Calculated properties

At the DFT (PBEsol) level, a sheet of Hf2TiSe6 (+2% uniaxial strain along a shortest lattice vector) shows an ionization potential of 5.36 eV.

At the r2SCAN meta-GGA level, InGa$_{5}$N$_{6}$ (space group Cm, No. 8) shows a density of 6.266 g/cm³, a mean distance to the nearest neighbour of 1.960 Å, a lattice constant a of 12.00 Å, a lattice constant b of 3.242 Å, a lattice constant c of 7.723 Å and a β of the conventional cell of 105.1 °.

Measurements on CoFe0.5Al0.5 (Pm-3m) find an ordered moment of 2.68 μB (film, 10 nm, for Fe, 300 K, XMCD sum rules). At the DFT (PBE) level, Co$_{2}$FeAl (space group Cmmm, No. 65) (Cmmm order with 50% unlike pairs) shows a density of states within about 0.4 eV of the Fermi level of 0.483 states/eV per atom, a spin polarisation near the Fermi level of -0.33 % and a largest spin moment on one atom of 2.736 μB.

According to DFT (PBEsol), ordered Mo$_{0.875}$W$_{0.125}$ (space group Im$\bar{3}$m, No. 229) has a density of states within about 0.2 eV of the Fermi level of 0.558 states/eV per atom.

According to DFT (PBEsol), delafossite ScCuO$_{2}$ (space group R$\bar{3}$m, No. 166) (+2.25% shear strain between [11-20] and [1-100]) (remark: without LO-TO splitting) has a highest zone-center phonon frequency of 693 cm⁻¹.

At the EAM (force field) level, TiWNi$_{3}$Al$_{3}$ (space group R3m, No. 160) shows a lowest optical phonon at the zone centre (negative if imaginary) of 59.48 cm⁻¹.

At the PET-OMat-S (machine-learned potential) level, Tl2ZnCl4 (space group P21) shows a lowest optical phonon at the zone centre (negative if imaginary) of 18.39 cm⁻¹.

According to optB88-vdW, tetragonal BaFe$_{2}$As$_{2}$ (space group I4/mmm, No. 139) (-1.6% uniaxial strain along [001]) has a density of states within about 0.2 eV of the Fermi level of 0.573 states/eV per atom.

According to PET-OMAD-S (machine-learned potential), Hf$_{5}$NbN$_{6}$ (space group P$\bar{3}$m1, No. 164) (+0.5% biaxial strain in the (0001) plane) has an energy relative to the unstrained cell of 0.743 meV/atom and a mean in-plane stress, positive in tension of 2.109 GPa.

At the DFT (PBE) level, Re$_{3}$B (space group Cmcm, No. 63) shows a longest distance from B to its first shell of neighbours of 2.247 Å.

According to r2SCAN meta-GGA, ordered Hf$_{0.25}$Ti$_{0.75}$N (space group Cmmm, No. 65) has a longest distance from Ti to its first shell of neighbours of 2.161 Å.

According to MACE-MPA-0 (machine-learned potential), ordered W$_{0.5}$Mo$_{0.5}$B$_{2}$ (space group P$\bar{3}$m1, No. 164) (-1.2% biaxial strain in the (0001) plane) has an energy relative to the unstrained cell of 5.328 meV/atom and a mean in-plane stress, positive in tension of -7.674 GPa.

According to DFT-LDA, PbTiCSn (space group Pmm2, No. 25) (remark: doubtful: the average over energy may be far from the value at the Fermi level itself, and can even change the other way) has a density of states within about 0.2 eV of the Fermi level of 0.589 states/eV per atom.

According to DFT (PBEsol), Fe$_{2}$CoNi$_{2}$ (space group R$\bar{3}$m, No. 166) (+0.75% biaxial strain in the (0001) plane) has a net magnetic moment of 1.58 μB per atom.

At the DFT (PBE) level, Li4Rh2ZnPb (space group R3m) shows a volume of 15.0 Å³ per atom.

At the r2SCAN meta-GGA level, Sn$_{2}$HfZrO$_{6}$ (space group P4/mmm, No. 123) (remark: doubtful) shows a hole mass (harmonic mean over directions) of 0.419 m_e.